Computed values

ZnS (P63mc, #186)
functional: DFT (r2SCAN)
volume: 19.6 Å³ per atom
experiment: volume = 19.78 Å³/atom (16-layer polytype, diffraction)

SrCuSeF (P4/nmm)
functional: r2SCAN+D3(BJ)
volume: 17.9 Å³ per atom
experiment: volume = 18.25 Å³/atom (diffraction)

Hg4SSe2Te (R3m, #160)
functional: DFT (r2SCAN)
volume: 30.2 Å³ per atom

Ru3CuCo3 (R3m, #160)
functional: DFT (r2SCAN)
remark: doubtful
volume: 12.5 Å³ per atom

NbMnNi2 (I4/mmm), spins parallel
functional: DFT (PBEsol)
volume: 12.2 Å³ per atom

Ruddlesden-Popper Ba2SnO4 (I4/mmm), +2% uniaxial strain along [110]
functional: PET-OMAD-S (machine-learned potential)
volume: 16.4 Å³ per atom
experiment: unstrained Ba2SnO4 (I4/mmm): volume = 16.17 Å³/atom (diffraction)

C7H8N4S (P21, #4), (001) in-plane biaxial strain of -2%
functional: HSE06+D3
volume: 9.9 Å³ per atom
experiment: unstrained C7H8N4S (P21): volume = 10.49 Å³/atom (296 K, diffraction)

NiGe (C2/m, #12), (001) in-plane biaxial strain of +0.5%
functional: hybrid DFT (HSE06)
volume: 13.3 Å³ per atom
experiment: unstrained NiGe (Pnma): volume = 13.40 Å³/atom (diffraction)

NaSr3Ta2O9 (P-3m1, #164)
functional: hybrid DFT (HSE06)
volume: 13.7 Å³ per atom

MgIn2SiSe6 (R-3)
functional: DFT (r2SCAN)
volume: 23.4 Å³ per atom

W3Cr2 (P4/mmm, #123)
functional: mBEEF
volume: 13.8 Å³ per atom

Cs2UO4 (Cmmm, #65), uniaxially strained by +3% along [100]
functional: DFT (r2SCAN)
volume: 27.3 Å³ per atom

Ni3C (P6322, #182), (10-10) in-plane biaxial strain of +1.5%
functional: PET-MAD-S 1.6 (machine-learned potential)
volume: 9.7 Å³ per atom

IrNiSi (P4/nmm, #129), P = 6 GPa
functional: DFT (r2SCAN)
volume: 12.0 Å³ per atom

Zn5S4Te (I-4, #82)
functional: DFT (PBEsol)
volume: 20.8 Å³ per atom

C28H30O2S2 (P-1), at 4 GPa
functional: rVV10
remark: doubtful: the cell isn't fully relaxed
volume: 7.8 Å³ per atom
experiment: C28H30O2S2 (P-1) at ambient pressure: volume = 9.95 Å³/atom (293 K, diffraction)

C22H12S4 (P-1, #2), P = 4 GPa
functional: HSE06+D3
volume: 9.3 Å³ per atom
experiment: C22H12S4 (P-1) at ambient pressure: volume = 10.92 Å³/atom (93 K, diffraction)

Mo2CrN (P63/mmc)
functional: PET-OMat-S (machine-learned potential)
volume: 12.6 Å³ per atom

Sn4GeTe5 (I4/mmm), +3% uniaxial strain along [001]
functional: MS0
volume: 31.1 Å³ per atom

Cu2ZnCl4 (I-42m, #121)
functional: GFN1-xTB (tight binding)
volume: 23.5 Å³ per atom

WCr4Mo2 (R-3m, #166)
functional: SG4
volume: 13.1 Å³ per atom

SrMg5 (P6/mmm, #191)
functional: vdW-DF3-opt2
volume: 27.5 Å³ per atom

1T-ZrTe2 (P-3m1), +1.6% uniaxial strain along [1-100]
functional: r2SCAN+D3(BJ)
volume: 31.0 Å³ per atom

BeHgZn2Se4 (R3m, #160)
functional: DFT (PBEsol)
volume: 22.5 Å³ per atom